DFT results

Calculations on LuN (Fm-3m) with the Wannier-Mott model (on r²SCAN's masses and permittivity) yield a calculated Eb of the optical-gap exciton of 0.01 eV.

Calculations on NaAg3S2 (Fd-3m, #227) with r²SCAN+rVV10 yield a heat of formation of -0.45 eV per atom.

Calculations on LuBi(BO3)2 (P21, #4) with HSE06 yield a calculated Eg^dir of 5.31 eV.

With rev-vdW-DF2, we obtain for YThTeBr5 (Pm, #6) a ρ of 5.84 g/cc and a formation energy with respect to competing phases of 55 meV per atom.

With r²SCAN, we obtain for CaAuSi (Imm2, #44) a magnetization M of 0.00 Bohr magnetons per atom.

With r²SCAN, we obtain for RbClO4 (P4/nbm, #125) a ρ of 2.98 g/cc, a formation energy with respect to competing phases of 76 meV per atom and an E_coh per atom of 2.89 eV per atom. As measured, RbClO4 (Pnma) has a density of 3.04 g/cm³ (298 K).

Calculations on M6C-type W3Fe3C with r²SCAN yield a heat of formation of 0.04 eV per atom.

With LDA, we obtain for CaAl2O4 (P21/m, #11) (compare: mixture) a LDA equilibrium volume of 9.99 Å³/atom and an energy of formation ΔEf (DFT-LDA) of -3.437 eV per atom. In the lab, CaAl2O4 (P21/c) shows a volume of 12.76 Å³/atom (diffraction) and a formation enthalpy of -2326.3 kJ/mol (298.15 K).

With PBE, we obtain for Eu2O2Br (I4/mmm, #139) a magnetization M of 2.60 Bohr magnetons per atom.

Calculations on NaHg2O2I (Cccm) with r²SCAN+rVV10 yield a compression modulus of 44 GPa.

Calculations on W2ReCN2 (P4/mmm, #123) with r²SCAN yield a magnetization M of 0.00 Bohr magnetons per atom.

With HSE06, we obtain for K2NaAlF6 (Fm-3m, #225) a calculated energy gap of 9.51 eV.